Task: estimate the r²SCAN-L result for the point defect Ge_Ga in Ti4AuGaC2 (#187) (1/4 substitution).
Answer: near-Fermi-level density of states (DOS, window half-width ≈ 0.4 eV) 0.566 states/eV per atom

Task: estimate the HSE12s result for the point defect Nb_Sc in Sc2PdCu2 (#127) (1/12 substitution).
Answer: near-Fermi-level density of states (DOS, window half-width ≈ 0.4 eV) 0.629 states/eV per atom

Q: What does hybrid DFT (HSE06) give for MnFe4B2P (#69)?
A: The near-Fermi-level density of states (DOS, window half-width ≈ 0.4 eV) is 0.290 states/eV per atom, the spin polarization P close to the Fermi level is -27.96 % and the largest atomic spin magnetic moment is 3.041 μ_B.

Q: What does r²SCAN+SOC give for Y2ZrRh3 (#164)?
A: The near-Fermi-level density of states (DOS, window half-width ≈ 0.4 eV) is 0.581 states/eV per atom.

Q: What does SOGGA11 give for the neutral point defect V_W (site 3 of 3) in TaW7 (#115) (32 atoms per supercell)?
A: The near-Fermi-level density of states (DOS, window half-width ≈ 0.4 eV) is 0.592 states/eV per atom.

Task: estimate the DFT-PBEsol result for the point defect S_Se in Hf2Se3 (#148) (16.7% S substitution).
Answer: near-Fermi-level density of states (DOS, window half-width ≈ 0.4 eV) 0.397 states/eV per atom

Task: estimate the r²SCAN+SOC result for Au substituting for Rh (8-fold site) in Rh3NiZn4 (P4/mmm) (1 in 12) (remark: doubtful).
Answer: near-Fermi-level density of states (DOS, window half-width ≈ 0.4 eV) 0.482 states/eV per atom

Task: estimate the hybrid DFT (HSE06) result for a neutral Pt-on-Ga antisite (site 2 of 3) in Ba2Pt3PdGa4 (C222) (30-atom cell).
Answer: near-Fermi-level density of states (DOS, window half-width ≈ 0.4 eV) 0.410 states/eV per atom

Q: What does DFT (r2SCAN) give for the point defect W_Ti (next to 6 C) in Ti8In2C3N3 (#164) (3.12% W substitution)?
A: The near-Fermi-level density of states (DOS, window half-width ≈ 0.4 eV) is 0.351 states/eV per atom.

Task: estimate the DFT-PBEsol result for Co2B (dicobalt boride) (#139).
Answer: near-Fermi-level density of states (DOS, window half-width ≈ 0.4 eV) 1.202 states/eV per atom, spin polarization P close to the Fermi level -38.37 %, G_VRH 63.94 GPa, Young's modulus (Voigt–Reuss–Hill average) 177.4 GPa, largest atomic spin magnetic moment 0.666 μ_B and νH 0.388
In the lab, Co2B (tetragonal CuAl2-type, I4/mcm) shows an ordered moment of 0.8 μB (for Co).

Task: estimate the hybrid DFT (HSE06) result for the neutral point defect Se_Ag (site 1 of 2) in Ag2CuAlSe4 (#82) (32 atoms per supercell).
Answer: near-Fermi-level density of states (DOS, window half-width ≈ 0.4 eV) 0.481 states/eV per atom

Q: What does hybrid DFT (HSE06) give for La2RuPt3As4 (P-4m2)?
A: The near-Fermi-level density of states (DOS, window half-width ≈ 0.4 eV) is 0.345 states/eV per atom.

Q: What does rVV10 give for the point defect Cl_S (site 2 of 4) in NbW3S4Te4 (#6) (1/8 substitution)?
A: The near-Fermi-level density of states (DOS, window half-width ≈ 0.4 eV) is 0.353 states/eV per atom.

Q: What does DFT (r2SCAN) give for Ni substituting for Nb in NbAu2 (P6/mmm) (1 in 9)?
A: The near-Fermi-level density of states (DOS, window half-width ≈ 0.4 eV) is 0.458 states/eV per atom.

Task: estimate the DFT (r2SCAN) result for Pt8Ag3PdGe4 (#8).
Answer: near-Fermi-level density of states (DOS, window half-width ≈ 0.4 eV) 0.349 states/eV per atom and E_mix (ref. Pt2PdGe and Pt2AgGe, both C2/m) 2.380 meV per atom

Task: estimate the DFT (LDA) result for the neutral point defect V_Ag (4-fold site) in BaAg2CuF8 (#82) (24 atoms per supercell).
Answer: near-Fermi-level density of states (DOS, window half-width ≈ 0.4 eV) 0.442 states/eV per atom, total spin moment per cell 0.010 μ_B and largest atomic spin magnetic moment 0.001 μ_B